1. Cs2HgPdCl6 (space group I4/mmm): r2SCAN+rVV10 density 4.52 g/cm³, energy above competing phases -12 meV/atom, cohesive energy 2.94 eV/atom
2. LiCuF4 (space group Cmmm): HSE theoretical band gap 3.4 eV
3. CsLa(CN2)2 (space group C2): r²SCAN density 3.73 g/cm³, cohesive energy 5.67 eV/atom
4. γ′-Fe3PtN: r²SCAN magnetic moment 1.7 μB per atom; vs measured: saturation moment per atom 1.58 μB (fcc)
5. LiTaOF4 (space group Cc): r²SCAN formation energy -3.4 eV per atom
6. Tl2TiO3 (space group P21/m): r2SCAN+rVV10 formation energy -2.1 eV per atom
7. CaHf7As8 (space group Fm-3m): r²SCAN formation energy -1.1 eV per atom
8. KLa2PaO6 (space group P63/mmc): r²SCAN volume 16 Å³ per atom
9. LiTeF5 (space group C2): LDA theoretical least direct gap 5.18 eV
10. Tl3In2Cl7 (space group P-1): HSE theoretical band gap 3.0 eV
11. NaLiZnBr4 (space group Pc): DD-r2SCANH with spin-orbit coupling theoretical band gap 6.8 eV
12. AuCu3-type YTl3 (space group Pm-3m): PBEsol, at 300 K with vibrations volume at 300 K with vibrations by PBEsol 26.03 Å³ per atom; vs measured: volume 25.71 Å³/atom (diffraction)